| Crystal | Space group | Case | Method | Result | experimental value |
|---|---|---|---|---|---|
| cubic Mo1 Si1 | Pm-3m, cubic | wavelength: 633, thickness: 10 | GGA-PBEsol | redness a* -4; yellowness b* 22; chroma C* 23; share of sunlight that a flat surface absorbs 22 %; transmittance of daylight through a film 10 nm thick 35 %; width of the hyperbolic range of photon energy 0.00 eV | - |
| NaBBr4 | I41/a | - | r²SCAN+rVV10 | magnetic moment 0.0 μB/atom | - |
| trigonal Cu2 Na1 P2 Sc1 | P-3m1, trigonal | - | r²SCAN | formation energy -0.8 eV/atom | - |
| cubic C1 Ru6 Sc2 | Fm-3m, cubic | - | r²SCAN, from the optical spectrum | plasma energy of the free electrons 4.68 eV | - |
| rhombohedral Pb2 Po1 Se1 | R-3m, rhombohedral | - | r²SCAN+rVV10 | formation energy -0.5 eV/atom | - |
| rhombohedral In1 Si1 Te3 | R-3, rhombohedral | - | DD-r²SCANH with spin-orbit coupling | calculated band gap 1.1 eV | - |
| chalcopyrite MgSiAs2 | - | - | HSE | calculated least direct gap 1.78 eV | optical gap 1.83 eV (at an unstated temperature) |
| orthorhombic Au2 P2 Tl1 | Cmcm, orthorhombic | - | r²SCAN+rVV10, from the optical spectrum | plasma energy of the free electrons 4.24 eV | - |
| orthorhombic Au1 Rb1 Te1 | Cmcm, orthorhombic | temperature: 600, doping: 20 | a constant relaxation time in r²SCAN with spin-orbit coupling | Seebeck coefficient with 10²⁰ electrons per cm³ at 600 K from the bands alone -139 μV/K; Seebeck coefficient with 10²⁰ holes per cm³ at 600 K from the bands alone 186 μV/K | - |
| tetragonal F3 K1 | I4/mcm, tetragonal | - | r²SCAN+rVV10 | density 2.63 g/cm³; energy above competing phases 24 meV/atom; cohesive energy 2.49 eV/atom | - |
| tetragonal In1 Li6 Sb1 | P4/mmm, tetragonal | - | r²SCAN | density 3.21 g/cm³; energy above competing phases 31 meV/atom; cohesive energy 2.29 eV/atom; states at Fermi level 0.24 per eV per atom | - |
| trigonal Ir1 Te2 | P-3m1, trigonal | - | GGA-PBE | spin polarisation of the current, negative for the minority spin 0.0 %; mean plasma frequency within the layers 5.14 eV | - |
| hexagonal F1 H1 Sr1 | P-62m, hexagonal | - | r²SCAN, quasi-harmonic to first order | mean linear thermal expansion at 300 K by r2SCAN 24.8 10⁻⁶/K; mean Grüneisen parameter at 300 K by r2SCAN 2.01 | - |
| Nb6SnBi | Pm-3 | - | GGA-PBEsol | shear modulus 54 GPa; Young's modulus 147 GPa | - |
| rhombohedral Au2 Sb3 Sn1 | R-3, rhombohedral | - | r²SCAN+rVV10 | width of the hyperbolic range of photon energy 0.00 eV; chroma C* 2; lightness L* 84; redness a* 1; yellowness b* -2; least plasma energy over polarisations 3.82 eV | - |
| Li4CuCl5 | P63mc | - | r²SCAN+rVV10 | magnetic moment 0.0 μB/atom | - |